tetragonal Ti4ZrRh in P4/mmm by DFT-PBEsol => basal-plane resistivity scaling figure of merit (ρ_0λ) 8.046 10⁻¹⁶ Ω m², Poisson's ratio (Hill) 0.318, longitudinal wave speed c_L in a polycrystal 5.654 km/s, aggregate shear-wave velocity V_S 2.921 km/s, Debye temperature from elastic constants 380.6 K
rhombohedral Al4PAs3 in R3m, (0001) plane strained biaxially by +2% by DFT-HSE06 => calculated bandgap 2.0 eV
triclinic Li2Sn2BrCl5 in P1 by DFT-HSE06 (remark: without LO-TO splitting) => maximum zone-center phonon frequency (no LO-TO splitting) 286 cm⁻¹
tetragonal Cs2SrMgI2Br4 in I4/mmm by PBEsol+D3 (remark: doubtful: it includes the strain energy of another functional's geometry) => ΔE_f -2.2 eV/atom
tetragonal BaIn2Ga2 in I4/mmm, (110) plane strained biaxially by +1.2% by DFT-r2SCAN => N(E) within ~0.2 eV of E_F 0.228 states/eV per atom, strain energy per atom 2.270 meV/atom, average in-plane normal stress (+ tensile, − compressive) 1.098 GPa
CsCl-type CsI in Pm-3m, at 1 GPa by DFT-HSE06 => calculated E_g (direct) 5.109 eV; vs measured: CsI (B2 (CsCl-type), Pm-3m) at ambient pressure: band gap = 6.3 eV
orthorhombic Ca6Ni2PdIn3 in Cmmm by DFT (LDA) (remark: doubtful: it includes the strain energy of another functional's geometry) => ΔE_f -0.3 eV/atom
AlB2-type HfB2 in P6/mmm by SCAN => calculated bandgap 0.0 eV; vs measured: band gap = 0 eV (a metal, no gap)
cubic InZn in Fd-3m by PBEsol+SOC => calculated bandgap 0.0 eV
tetragonal Na2WO4 in I-42m by MACE-MPA-0 (machine-learned potential) => cell volume per atom 20 Å3/atom; vs measured: Na2WO4 (Fd-3m): volume = 13.59 Å³/atom (298 K, diffraction)
Ba2Au2AsP in Amm2 by DFT-HSE06 => calculated bandgap 0.0 eV
MgSnTe in F-43m by PET-MAD-S 1.6 (machine-learned potential) => cell volume per atom 32 Å3/atom
triclinic Li2ReBr2Cl4 in P-1 by r²SCAN+rVV10 (remark: not the ground state) => ω_max(Γ) of the simulation cell 328.1 cm⁻¹, largest local magnetic moment (spin contribution) 2.074 μ_B, excess enthalpy over a mechanical mixture of R-3 Li2ReCl6 and R-3 Li2ReBr6 3.226 meV/atom
monoclinic Y6N3S2O in C2/m by DFT-r2SCAN => mean bond length between the Y site and its 6 nearest neighbours 2.558 Å
trigonal Au2CuAl3 in P-3m1 by EAM (force field) (remark: doubtful: the cell is unstable against strain in DFT) => elastic stiffness c11 103.4 GPa, elastic stiffness c12 70.49 GPa, elastic stiffness c13 55.84 GPa, elastic stiffness c33 122.3 GPa, elastic stiffness c44 1.91 GPa
monoclinic In4AlSb3P2 in Cm, (001) plane strained biaxially by +0.5% by r²SCAN+D4 => strain energy per atom 0.389 meV/atom, average in-plane normal stress (+ tensile, − compressive) 0.419 GPa